{"compound": "AuI", "space_group": "P42/ncm", "method": "r²SCAN", "average volume per atom [Å^3/atom]": 34, "expt.": "volume = 32.48 Å³/atom (diffraction)"}
{"compound": "CsGeI3", "space_group": "R3m", "method": "HSE06+D3", "average volume per atom [Å^3/atom]": 40, "expt.": "volume = 42.79 Å³/atom (293 K, diffraction)"}
{"compound": "alpha-As2Te3", "space_group": "C2/m", "method": "vdW-DF-cx", "average volume per atom [Å^3/atom]": 28, "expt.": "volume = 28.45 Å³/atom (diffraction)"}
{"compound": "LiGaS2", "space_group": "Pna21", "method": "vdW-DF2", "average volume per atom [Å^3/atom]": 21, "expt.": "volume = 19.90 Å³/atom (diffraction)"}
{"compound": "IrAs3", "space_group": "Im-3", "method": "MS2", "average volume per atom [Å^3/atom]": 19, "expt.": "volume = 18.97 Å³/atom (diffraction)"}
{"compound": "NaB15", "space_group": "Imma", "method": "vdW-DF-cx", "average volume per atom [Å^3/atom]": 8, "expt.": "volume = 7.92 Å³/atom (diffraction)"}
{"compound": "double perovskite Ba2MgWO6", "space_group": "Fm-3m", "method": "r2SCANh", "average volume per atom [Å^3/atom]": 13, "expt.": "volume = 13.32 Å³/atom (diffraction)"}
{"compound": "Na3Li(SO4)2·6H2O", "space_group": "R3c", "method": "LDA", "average volume per atom [Å^3/atom]": 9}
{"compound": "CsCl-type CuY", "method": "rev-vdW-DF2", "average volume per atom [Å^3/atom]": 21}
{"compound": "skutterudite RhSb3", "method": "LDA", "average volume per atom [Å^3/atom]": 24, "expt.": "volume = 24.59 Å³/atom (diffraction)"}
{"compound": "alpha-Bi2O2(SeO3)", "space_group": "Aem2", "method": "RPBE", "remark": "it relaxed far from the starting structure", "average volume per atom [Å^3/atom]": 19, "expt.": "volume = 15.91 Å³/atom (293 K, diffraction)"}
{"compound": "hexagonal Fe2P", "method": "B3LYP", "average volume per atom [Å^3/atom]": 13, "expt.": "volume = 11.46 Å³/atom (diffraction)"}